DFT results

Crystal & Space group & lab value & Method & Remark & Mean atomic volume [Å³ per atom] \\
\hline
CrInO$_3$ & R$\bar{3}$ & - & SevenNet-0 (machine-learned potential) & - & 11.7 \\
Ni$_2$O$_7$V$_2$ & C2/c & Ni2O7V2 (P21/c): volume 11.33 Å³/atom (diffraction) & r²SCAN+rVV10 & not the ground state & 12.9 \\